First-principles data

| formula | symmetry | system | functional | remark | result | experiment |
|---|---|---|---|---|---|---|
| orthorhombic Cd2SnO4 | - | - | PET-OMAD-S (machine-learned potential) | - | orientation-averaged phonon thermal conductivity at 300 K 5.700 W/m·K; average κL at 300 K (isotopically pure) 5.756 W/m·K | - |
| TeS2 | P-3m1 | - | rev-vdW-DF2 | doubtful: two programs disagree under rev-vdW-DF2 | relative total energy (C2 phase taken as zero) 14.33 meV/atom | - |
| KAgC2 | P4/mmm | (110) in-plane biaxial strain of -0.75% | DFT (r2SCAN) | without LO-TO splitting | maximum zone-center phonon frequency (no LO-TO splitting) 2035 cm^-1 | unstrained KAgC2 (P4/mmm): highest zone-centre phonon 1963 cm⁻¹ (Raman) |
| CdZn4Te5 | R3m | - | PBEsol+D3 | - | directional harmonic mean hole mass ⟨1/mh*⟩⁻¹ 0.260 m_0 | - |
| In2Ga2AsP2Sb | P2 | (100) in-plane biaxial strain of +1% | DFT (r2SCAN) | - | min. optical phonon freq. at Γ (imag. as negative) 58.69 cm^-1 | - |
| W5Ti3 | P-4m2 | - | EAM (force field) | - | Hill shear modulus 109.6 GPa; isotropic Young's modulus in the Voigt–Reuss–Hill (VRH) scheme 284.0 GPa; elastic stiffness c11 437.8 GPa; elastic stiffness c12 121.9 GPa; elastic stiffness c13 126.3 GPa; elastic stiffness c33 467.8 GPa | - |
| VW | P21/m | - | hybrid DFT (HSE06) | - | V/N 14 Å³ per atom | - |
| Au7Si | Fm-3m | - | DFT-PBEsol | - | Poisson's ratio (Hill) 0.448; polycrystalline P-wave velocity 3.271 km s⁻¹; transverse acoustic velocity vT in polycrystalline form 1.000 km s⁻¹; elastic-constant Debye temperature TD 132.4 K | - |